At the SevenNet-l3i5 (machine-learned potential) level, rhombohedral Co2IrNiSi8 (R3m, #160) shows an elastic constant C44 of 27.47 GPa, a Poisson's ratio (Hill average) of 0.428, a longitudinal speed of sound in a polycrystal of 5.687 km/s, a transverse speed of sound in a polycrystal of 2.023 km/s and an elastic Debye temperature of 287.0 K.

At the PBEsol level, orthorhombic Ge3Si2Sn (Imm2, #44) (under uniaxial strain of -1% in the [010] direction) shows a calculated band gap of 0.25 eV.

According to PBE, trigonal N2SiZn (P3m1, #156) ((11-20) plane strained biaxially by +3%) has a calculated smallest direct gap of 0.293 eV.

According to PBEsol, monoclinic B8CrW (C2/m, #12) ((010) plane strained biaxially by +1.6%) has a lattice constant a of 7.559 Å, a lattice constant b of 2.884 Å, a lattice constant c of 7.525 Å, a density of 6.599 g/cm³, a mean distance to the nearest neighbour of 1.859 Å and a shortest distance from B to its first shell of neighbours of 1.767 Å.

According to PBEsol, hexagonal HfN2V (P-6m2, #187) has a volume of 9.9 Å³/atom.

At the PBE level, orthorhombic HfKLaO6Ti (Pmm2, #25) ((100) plane strained biaxially by +1.2%) shows a calculated band gap of 2.36 eV.

At the PBEsol level, orthorhombic PbSSeSn (Pmm2, #25) (+3% shear, axes [010] and [100]) shows an energy relative to the unstrained cell of 1.210 meV/atom and a shear stress of 0.490 GPa.

According to revPBE, orthorhombic NbSi4Ti (Pmma, #51) has a density of states within about 0.4 eV of the Fermi level of 0.363 states/eV per atom.

At the LAK level, ZnGeN2 (P3m1) shows a volume of 12.1 Å³/atom. Measurements on ZnGeN2 (Pna21) find a volume of 11.40 Å³/atom (diffraction).

At the HSE06 level, orthorhombic CdSSnTe (Amm2, #38) shows a calculated band gap of 0.00 eV.

According to LDA, SrSc2TiO6 (R32) (remark: doubtful) has a hole mass (harmonic mean over directions) of 1.572 m_e.

At the PBE level, orthorhombic Al3As2P (Imm2, #44) shows a calculated band gap of 1.47 eV.

At the r²SCAN+D3(BJ) level, monoclinic PtSe2Te2Ti (Pm, #6) (remark: doubtful) shows a density of states within about 0.2 eV of the Fermi level of 0.144 states/eV per atom.

At the PBEsol level, trigonal CdSSeZn (P3m1, #156) (under uniaxial strain of +2.4% in the [0001] direction) shows a mean transverse strain of -0.737 %.

At the PBEsol level, rhombohedral Al5As3P2 (R3m, #160) shows a volume of 21.9 Å³/atom.

At the r²SCAN level, B2 AgSc (remark: without LO-TO splitting) shows a highest zone-center phonon frequency of 164 cm-1.

According to PET-OMat-S (machine-learned potential), rhombohedral AsBiCr2O6 (R3, #146) has a bulk modulus of 118 GPa.

According to GFN1-xTB (tight binding), monoclinic As3Ga5PSb (Cm, #8) has a volume of 24.6 Å³/atom.

According to PBE+D3(BJ), PbSnAs2 (R3m) has a formation energy of 0.09 eV/atom.

According to rev-vdW-DF2, monoclinic CrTaTe4 (P2/m, #10) (under uniaxial strain of -2% in the [010] direction) has a lattice constant a of 6.423 Å, a lattice constant b of 3.656 Å, a lattice constant c of 6.770 Å, a density of 7.765 g/cm³, a mean distance to the nearest neighbour of 2.723 Å and a shortest distance from Ta to its first shell of neighbours of 2.775 Å.

At the r²SCAN level, rhombohedral MgO2Zn (R-3m, #166) shows a formation energy of -2.30 eV/atom.

According to PBE+D3, tetragonal As2In4PSb (P-42m, #111) has a bulk modulus of 50 GPa.

At the PET-MAD-S 1.6 (machine-learned potential) level, Si5GeN8 (Pm) (-1.5% uniaxial strain along [100]) shows a volume of 10.6 Å³/atom.

At the PBEsol level, ZnSnO3 (R32) (at 15 GPa) shows a lattice constant a of 5.172 Å, a lattice constant c of 13.74 Å, a density of 7.264 g/cm³, a mean distance to the nearest neighbour of 1.987 Å, a shortest distance from Sn to its first shell of neighbours of 2.002 Å and a longest distance from Sn to its first shell of neighbours of 2.107 Å.

At the revTPSS level, hexagonal C2Ta3V (P63/mmc, #194) shows a density of states within about 0.4 eV of the Fermi level of 0.584 states/eV per atom, a spin polarisation near the Fermi level of 0.07 % and a largest spin moment on one atom of 1.387 μB.

At the PBE level, Pr3NiGa10 (Pmmm) shows a lattice constant a of 4.287 Å, a lattice constant b of 4.304 Å and a lattice constant c of 15.40 Å.

At the r²SCAN+rVV10 level, La2PbTiO6 (R-3) shows a lowest optical phonon at the zone centre (negative if imaginary) of 60.10 cm⁻¹.

At the BLYP level, an isolated sheet of In2SSe (ε_biax = +1.2% in plane) shows an energy relative to the unstrained cell of 1.738 meV/atom and a mean in-plane stress, positive in tension of 0.684 N/m.

According to PBEsol, Mn3AgN (P-4m2) has a density of states within about 0.4 eV of the Fermi level of 0.821 states/eV per atom and a largest spin moment on one atom of 2.895 μB. In the lab, Mn3AgN (Pm-3m) shows an ordered moment of 3.1 μB (for Mn, at 4.2 K).

At the vdW-DF-cx level, rhombohedral C6GeSi3 (R3m, #160) (pressurized to 8 GPa) shows a density of states within about 0.2 eV of the Fermi level of 0.222 states/eV per atom.

At the PBEsol level, B1 CSn shows a density of states within about 0.2 eV of the Fermi level of 0.416 states/eV per atom, a mean Fermi velocity of 6.644 10⁵ m/s, a shear modulus (Hill average) of 108.7 GPa, a Young's modulus (Hill average) of 262.9 GPa, an elastic constant C11 of 269.6 GPa and an elastic constant C12 of 91.17 GPa.

According to rSCAN, orthorhombic AuGa (Cmmm, #65) has a density of states within about 0.2 eV of the Fermi level of 0.255 states/eV per atom.